DFT results

SevenNet-l3i5 (machine-learned potential) run on Nb2AlN3 (P-6m2) finished: lowest zone-centre optic mode frequency (negative when imaginary) = -79.97 cm⁻¹
GGA-PBE run on SnPbS2 (R-3m, No. 166) finished: lowest zone-centre optic mode frequency (negative when imaginary) = -39.57 cm⁻¹
SevenNet-0 (machine-learned potential) run on AlTl2In3Sb6 (C222, No. 21) finished: lowest zone-centre optic mode frequency (negative when imaginary) = 32.24 cm⁻¹
GGA-PBEsol run on AlMo3 (Fm-3m, No. 225) finished: lowest zone-centre optic mode frequency (negative when imaginary) = 176.4 cm⁻¹
GFN1-xTB (tight binding) run on hexagonal-diamond Ge (P63/mmc) finished: lowest zone-centre optic mode frequency (negative when imaginary) = 48.33 cm⁻¹
GGA-PBEsol run on Ba3BPO3 (P63/mmc, No. 194), +1% (0001) biaxial strain finished: lowest zone-centre optic mode frequency (negative when imaginary) = 45.21 cm⁻¹, average electronic part of the relative permittivity = 5.255, long-wavelength index of refraction (isotropic average) = 2.292
PET-OMat-S (machine-learned potential) run on NiIrSi4 (R-3m, No. 166) finished: lowest zone-centre optic mode frequency (negative when imaginary) = 86.07 cm⁻¹
GGA-PBEsol run on YbH2 (Pnma), +1% uniaxial strain along [100] finished: lowest zone-centre optic mode frequency (negative when imaginary) = 72.03 cm⁻¹, average electronic part of the relative permittivity = 4.779
GGA-PBE run on RhRu3N (Pm-3m, No. 221) finished: lowest zone-centre optic mode frequency (negative when imaginary) = -185.7 cm⁻¹
GGA-PBE run on WZ indium(III) phosphide, +4.5% strain along the [0001] axis, no transverse cell relaxation finished: lowest zone-centre optic mode frequency (negative when imaginary) = 56.47 cm⁻¹
GGA-PBEsol run on GaP (R-3m) finished: lowest zone-centre optic mode frequency (negative when imaginary) = 67.14 cm⁻¹
PET-OMat-S (machine-learned potential) run on SiGe (P-3m1), +2.4% biaxial strain in the (11-20) plane finished: lowest zone-centre optic mode frequency (negative when imaginary) = 84.37 cm⁻¹
GGA-PBEsol run on AlGa3As4 (P3m1, No. 156) finished: lowest zone-centre optic mode frequency (negative when imaginary) = 47.21 cm⁻¹
GGA-PBEsol run on YAlO3 (Imma) finished: lowest zone-centre optic mode frequency (negative when imaginary) = 118.5 cm⁻¹, average electronic part of the relative permittivity = 4.258, long-wavelength index of refraction (isotropic average) = 2.064 [measured: YAlO3 (Pnma): refractive index = 1.95 (single crystal, at 370 nm, Ce-activated); YAlO3 (orthorhombic distorted perovskite (Pbnm), Pnma): electronic permittivity = 3.625 (single crystal, along b, 300 K, spectroscopic ellipsometry)]
GGA-PBE run on GaAlIn2O6 (R3, No. 146), -2% (0001) biaxial strain finished: lowest zone-centre optic mode frequency (negative when imaginary) = 139.2 cm⁻¹, average electronic part of the relative permittivity = 4.368, long-wavelength index of refraction (isotropic average) = 2.090, optical birefringence (extraordinary minus ordinary) = -0.046
GGA-PBEsol run on InBP2 (P-4m2, No. 115) finished: lowest zone-centre optic mode frequency (negative when imaginary) = 114.7 cm⁻¹